Compound	Space group	Case	Functional	Remark	Result	experiment
Pt2Al intermetallic	P6_3/mmc	-	DFT-LDA	-	heat of formation -0.8 eV/atom	Pt2Al (Pmma): formation enthalpy -264 kJ/mol (quoted from the de Boer 1988 and Pretorius 1991 compilations)
NbMo3Se6Te2	P3m1	-	r²SCAN+rVV10	-	average DOS within approximately ±0.4 eV of the Fermi level 0.247 states/eV per atom	-
HgAsSb	P3m1	-1% biaxial strain in the (0001) plane	mBEEF	doubtful	strain energy per atom 1.416 meV per atom	-
C12H8N2Te4	P-1	at a pressure of 2 GPa	r²SCAN+D3(BJ)	-	average DOS within approximately ±0.4 eV of the Fermi level 0.081 states/eV per atom	-